According to DFT (PBEsol), TiAl3-type TaPt3 has a density of states within about 0.2 eV of the Fermi level of 0.391 states/eV per atom, a mean Fermi velocity of 5.291 10⁵ m/s, a shear modulus (Hill average) of 125.8 GPa, a Young's modulus (Hill average) of 330.5 GPa, an elastic constant C11 of 406.1 GPa and an elastic constant C12 of 244.2 GPa.
At the MACE-MPA-0 (machine-learned potential) level, CuHg2AlTe4 (Cm) shows a volume of 32.6 Å³/atom.
At the DFT-LDA level, Ni2SnGe3 (Pn-3m, No. 224) shows a formation energy of -0.08 eV/atom.
According to PET-MAD-S 1.6 (machine-learned potential), Zr2CAs (R3m, No. 160) has a formation energy of -1.17 eV/atom.
At the r2SCAN+D3(BJ)-ATM level, Ti2SiGeO8 (I-4m2, No. 119) shows a calculated smallest direct gap of 3.153 eV.
At the DFT (r2SCAN) level, SrAgZn2Si2 (P-3m1) shows a density of states within about 0.2 eV of the Fermi level of 0.455 states/eV per atom, a Drude plasma energy (mean over directions) of 4.341 eV, a Drude plasma energy (in the basal plane) of 4.246 eV, a Drude plasma energy (along c) of 4.527 eV, a resistivity times mean free path, ρλ (mean over directions) of 15.42 10⁻¹⁶ Ω m² and a resistivity times mean free path, ρλ (in the basal plane) of 15.62 10⁻¹⁶ Ω m².
At the HSE06+D3(BJ) level, PtV2S4Se2 (C2/m, No. 12) shows a calculated band gap of 0.00 eV.
At the hybrid DFT (HSE06) level, Li3CeBi2 (P-3m1) (-0.75% biaxial strain in the (10-10) plane) shows a largest spin moment on one atom of 0.993 μB, an energy relative to the unstrained cell of 1.314 meV/atom and a mean in-plane stress, positive in tension of -0.711 GPa.
According to N12, Ni3In (P63/mmc) (+3% biaxial strain in the (11-20) plane) has a net magnetic moment of 0.07 μB/atom.
In experiments on VB2 (P6/mmm), the volume is 7.82 Å³/atom (diffraction). At the hybrid DFT (HSE06) level, hexagonal vanadium diboride shows a volume of 7.6 Å³/atom.
At the DFT (PBEsol) level, MgCdGe2As4 (I-4, No. 82) shows a lowest optical phonon at the zone centre (negative if imaginary) of 49.93 cm⁻¹.
According to DFT (r2SCAN), Sc2Se2Te (Immm, No. 71) has a hole mass (harmonic mean over directions) of 0.256 m_e.
According to DFT (r2SCAN), SrNiO3 (P63mc) has a formation energy of -1.94 eV/atom.
At the PET-OMat-S (machine-learned potential) level, TiNbSi2As2 (P4mm, No. 99) shows a volume of 16.2 Å³/atom.
According to HSE06+D3(BJ), Y2LuF3Br6 (C2/m, No. 12) has a calculated band gap of 4.78 eV.
According to r2SCAN+rVV10, IrNi (P4/mmm, No. 123) has a resistivity times mean free path, ρλ (in the basal plane) of 4.798 10⁻¹⁶ Ω m² and a resistivity times mean free path, ρλ (along c) of 5.238 10⁻¹⁶ Ω m².